First-principles data

Compound & Space group & Case & Functional & Remark & Result & experiment \\
\hline
SiNF & P-3m1 & - & vdW-DF-cx & - & net spin moment 0.00 μ_B/atom & - \\
CsAsSe2 & C2/c & - & r2SCAN & - & optical dielectric constant calculated with r2SCAN 4.40 & - \\
Ti4Ge3 & I-43d & - & PBEsol & - & G-modulus 80 GPa; Young's modulus E 202 GPa & - \\
Zn2Al2Se5 & Cmc21 & point defect As_Se & the study of a defect (r2SCAN, against HSE06's band edges, with one trapped carrier's self-interaction removed) & - & E_form (mid-gap Fermi level, growth conditions favoring the defect) 0.23 eV & - \\
Sr2GeO4 & I4/mmm & - & r2SCAN+rVV10 & - & mass per unit volume 5.75 g/cm³; ΔE vs. competing phases 49 meV per atom; cohesive energy 5.49 eV atom⁻¹ & - \\
(10-10) ordered Cs0.5Na0.5Se surface & P63/mmc & - & band alignment in G0W0 (on r2SCAN's bands) & - & G0W0 ionization potential 4.80 eV; depth of the G0W0 conduction band minimum below the vacuum level at the most stable surface 2.14 eV & - \\
ZnV3O8 & Ima2 & - & r2SCAN+U & - & computed direct band gap 1.63 eV & - \\
MgSc6C2O6 & Fmmm & - & r2SCAN & - & net spin moment 0.00 μ_B/atom & - \\
ordered RbTe0.5Se1.5 & P213 & - & r2SCAN+rVV10 & - & mass per unit volume 4.24 g/cm³; ΔE vs. competing phases 49 meV per atom; cohesive energy 2.85 eV atom⁻¹ & - \\
Na3Be2ZnP3 & P-62m & - & r2SCAN & - & net spin moment 0.00 μ_B/atom & - \\
Ga2S3 & Iba2 & - & r2SCAN & - & ΔEf -0.76 eV atom⁻¹ & Ga2S3 (Cc): formation enthalpy -516.3 kJ/mol (298 K) \\
Sc23RhTe12S24 & Pmm2 & - & HSEsol & - & computed band-gap energy (incl. SOC) 1.41 eV; mass per unit volume 3.94 g/cm³; ΔE vs. competing phases 67 meV per atom & - \\
CuZn2AlS4 & I-42m & - & r2SCAN & - & K0 83 GPa & - \\
Al3BN4 & I-42m & - & r2SCAN & - & K0 241 GPa & - \\
Te2Se & P63mc & point defect H_i & r2SCAN+rVV10, against HSE06's band edges & - & deepest defect transition level, from the nearer of the VBM and CBM 0.03 eV; defect donor level below the conduction band edge 0.03 eV; acceptor level position above Ev 0.78 eV; formation energy of H_i⁺ at the VBM 0.71 eV & - \\
SrLa3Sb2 & P4/nmm & - & r2SCAN+rVV10 & the magnetic order is undecided & net spin moment 0.25 μ_B/atom & - \\
TiNiCu & I4mm & - & r2SCAN & - & G-modulus 67 GPa; Young's modulus E 178 GPa & - \\
SnP2S6 & R3 & - & HSE06+D3 & - & V/N 21.5 A^3/atom & - \\
(203) Mg4Sn11Te16 surface & P4/mmm & - & r2SCAN+rVV10 & - & surface energy 0.40 J m⁻² & - \\
Ge17Se2 & R-3m & - & r2SCAN+rVV10 & - & G-modulus 46 GPa; Young's modulus E 114 GPa & - \\
CuZn26O27 & I4/mmm & - & r2SCANh & - & ΔEf -1.53 eV atom⁻¹ & - \\
Sc6Ta3C6S2Br & P-3m1 & - & r2SCAN & - & proportion of the equilibrium particle surface occupied by the dominant facet type 74 %; energy of formation of a 5 nm nanocrystal -1.105 eV atom⁻¹; equilibrium crystal shape (ECS) sphericity Ψ 0.57 & - \\
Sc2WAl3 & Cmcm & - & r2SCAN & - & G-modulus 78 GPa; Young's modulus E 193 GPa & - \\
Na2O & Pnma & - & r2SCAN & - & mass per unit volume 2.66 g/cm³; ΔE vs. competing phases 57 meV per atom; cohesive energy 2.96 eV atom⁻¹ & Na2O (Fm-3m): density 2.36 g/cm³, cohesive energy 3.03 eV per atom (heats of formation) \\
(010) Cs7AsTe2 surface & Cm & - & HSE06, as a correction to r2SCAN+rVV10 & the crystal distorts in a learned potential & ionisation energy (IE) of the most stable crystal face calculated with HSE06 2.00 eV; depth of the HSE06 conduction band minimum below the vacuum level 1.03 eV & - \\
MgNiO2 & I41/amd & - & HSE06 & - & ΔEf -2.16 eV atom⁻¹ & - \\
KZn4P3 & Cmcm & - & r2SCAN & - & K0 65 GPa & - \\
Sn2P2Se6 & R-3 & - & HSE06+D3 & - & computed E_gap 1.38 eV & Sn2P2Se6 (Pc): band gap 2.0 eV (77 K) \\
(0001) ZnAl surface & R-3m & - & the study of adsorption in HSE06 (starting from r2SCAN's structures) & - & HSE06 ΔE_ads(Cl) -0.64 eV & - \\
MnSc8In22TcS48 & R3 & - & r2SCAN & - & ΔEf -1.08 eV atom⁻¹ & - \\
Bi3Mg2Br4 & P3 & - & HSE06 & - & computed direct band gap 0.42 eV & - \\
Mg5Rh4Hg2 & R-3m & (11-20) surface & r2SCAN & - & work function Φ 4.29 eV & - \\